Computed values

BaSrCrO4 [P21/m], (010) surface, 8.7 Å film; r²SCAN; net magnetization: 0.29 μ_B/atom
CrRu5Al4 [P4/mmm, tetragonal]; AM05; net magnetization: 0.10 μ_B/atom
D022 VPt3 [I4/mmm]; GGA-PBEsol; net magnetization: 0.12 μ_B/atom [measured: saturation moment per atom 0.025 μB (4.2 K, high-field magnetization to 150 kOe)]
Co2FeAl [I4/mmm, tetragonal]; vdW-DF-cx; net magnetization: 1.24 μ_B/atom [measured: Co2FeAl (Heusler, Fm-3m): saturation moment per atom 1.3 μB (polycrystal, 4.2 K, SQUID magnetometry)]
dicobalt germanide (Co2Ge), (100)-oriented film, with a thickness of about 7 Å; r²SCAN; net magnetization: 0.96 μ_B/atom
ScFeGe [I4/mmm, tetragonal]; GGA-PBEsol; net magnetization: 0.08 μ_B/atom
UBiTe [P4/nmm, tetragonal], (100) surface, 8.7-Å-thick slab; GGA-PBEsol; net magnetization: 0.86 μ_B/atom
CoNiGe, (10-10)-oriented film, ≈11-Å-thick layer with the outermost Co substituted by Pt, indices in the ordered crystal's lattice basis; HSE; net magnetization: 0.40 μ_B/atom